Q: What does PET-MAD-S 1.6 (machine-learned potential) give for C₁₃H₁₁Br₂N₂Sb (#8) (under biaxial strain of -1% in the (001) plane)?
A: The average volume per atom is 13.1 A^3/atom.
When unstrained C13H11Br2N2Sb (Cm) is measured, the volume is 12.23 Å³/atom (120 K, diffraction).

Task: estimate the PBEsol result for Ti₃AlN₂ MAX phase.
Answer: formation enthalpy -1.51 eV/atom

Task: estimate the PBEsol result for La8 N1 P3 S3 (#166) (under biaxial strain of -1% in the (10-10) plane).
Answer: average volume per atom 26.1 A^3/atom

Q: What does vdW-DF-cx give for C₇H₁₂Cl₆N₆O₆ (#5)?
A: The average volume per atom is 11.2 A^3/atom.
When it is measured, the volume is 12.30 Å³/atom (295 K, diffraction).